First-principles data

B3PAsSb (Cm) was studied in B3LYP, where its computed direct band gap equals 2.417 eV.

Within HISS, Li3NbO4 (trilithium niobate) (C2/m) is found to have a computed direct band gap of 4.936 eV.

Within HISS, ordered Cd0.4Zn0.6S0.8Te0.2 (R3m) is found to have a computed direct band gap of 0.771 eV.

Within HSE06, MgZnTe2 (P3m1) is found to have a computed direct band gap of 2.241 eV.

Within r²SCAN, Ge3Si (C2/m) is found to have a computed direct band gap of 0.810 eV.

Within PBE0, Cs2O (cesium monoxide) (Fm-3m) is found to have a computed direct band gap of 3.658 eV. In experiments on Cs2O (R-3m), the smallest direct gap is 2.2 eV (powder, 4.2 K, optical absorption).

Within PBEsol, ZrLiNaSe3 (C2/m) (-1.6% equibiaxial strain in (001)) is found to have a computed direct band gap of 1.187 eV.

NaInSiF6 (P312) was studied in r²SCAN, where its computed direct band gap equals 4.752 eV.

ordered In0.5Al0.5N (P-4m2) (under an applied pressure of 6 GPa) was studied in TASK, where its computed direct band gap equals 2.259 eV. As measured, In0.5Al0.5N (alloy, wurtzite, P63mc) has an optical gap of 2.56 eV (film, sputtered on sapphire, degenerate n-type 10^20-10^21 cm-3, Burstein-Moss shifted).

Within HSE06, rutile germanium oxide (P42/mnm) (uniaxial ε_[001] = +1.6%, ε⊥ = 0) is found to have a computed direct band gap of 3.377 eV. When unstrained GeO2 (rutile, P42/mnm) is measured, the band gap is 4.68 eV.

epsilon-bismuth trioxide (-1.5% equibiaxial strain in (100)) was studied in DD-r2SCANH, where its computed direct band gap equals 3.775 eV. When unstrained Bi2O3 (β, tetragonal, P-421c) is measured, the band gap is 2.58 eV.

Within PBE0, NaGeAs (R3m) (at the lattice parameters of NaGeP) is found to have a computed direct band gap of 2.890 eV.

SnMgO2 (I4mm) (+1% (100) biaxial strain, out-of-plane dimension fixed) was studied in B3LYP, where its computed direct band gap equals 3.487 eV.

Within LDA, Ba4AsSe2F (P2/m) is found to have a computed direct band gap of 0.550 eV.

Within HSE06, In3ZnPTe4 (P1) is found to have a computed direct band gap of 1.585 eV.

Within HSE06, YNaSTe (R3m) (on the lattice of YInSTe) is found to have a computed direct band gap of 2.427 eV.

Within HSE06, BiSeO (I4/mmm) is found to have a computed direct band gap of 1.280 eV.

Within HSE06, KNaTiF6 (P312) (+3% biaxial strain in the (10-10) plane, other dimensions held) is found to have a computed direct band gap of 7.270 eV.

Within r2SCANh, ordered AlP0.5As0.5 (P-4m2) (+1.2% uniaxial strain parallel to [001]) is found to have a computed direct band gap of 2.316 eV.

ordered Ga0.6Al0.4As0.2P0.8 (Imm2) was studied in r²SCAN, where its computed direct band gap equals 1.844 eV.

Within optB88-vdW, KNaPb2Br6 (R3) (+2.4% uniaxial strain along [1-100]) is found to have a computed direct band gap of 2.825 eV.

W3MoS3Se5 (P3m1) was studied in HISS, where its computed direct band gap equals 1.286 eV.

ordered GaMo0.5W0.5O4F (P-4m2) (-0.8% uniaxial strain parallel to [100]) was studied in DSH, where its computed direct band gap equals 6.809 eV.

Cu2MgGeSeTe3 (Cm) (at the lattice parameters of MgCu2SiSeTe3) was studied in r2SCAN50, where its computed direct band gap equals 3.281 eV.

BiMoN3 (Pmc21) (on the lattice of YMoN3) was studied in r2SCANh, where its computed direct band gap equals 1.519 eV.

ZnBeS2 (R3m) (-1.6% equibiaxial strain in (0001)) was studied in MS2, where its computed direct band gap equals 3.708 eV.

Within AK13, MgCu2SnSSe3 (Cm) is found to have a computed direct band gap of 0.676 eV.

Within HSE06, WSn2MgO6 (R3) (remark: doubtful) is found to have a computed direct band gap of 3.210 eV.

Within HISS, ZnSr2O2ClBr (I4mm) is found to have a computed direct band gap of 5.529 eV.

Within LDA, ordered Mg0.75Zn0.25O (Pm) is found to have a computed direct band gap of 2.575 eV.

Within HSE06, TiIn2ZnO6 (R3) (-4.5% uniaxial strain parallel to [0001]) is found to have a computed direct band gap of 4.208 eV.

Within HSE06, MgBaAsBr (P4/nmm) is found to have a computed direct band gap of 2.007 eV.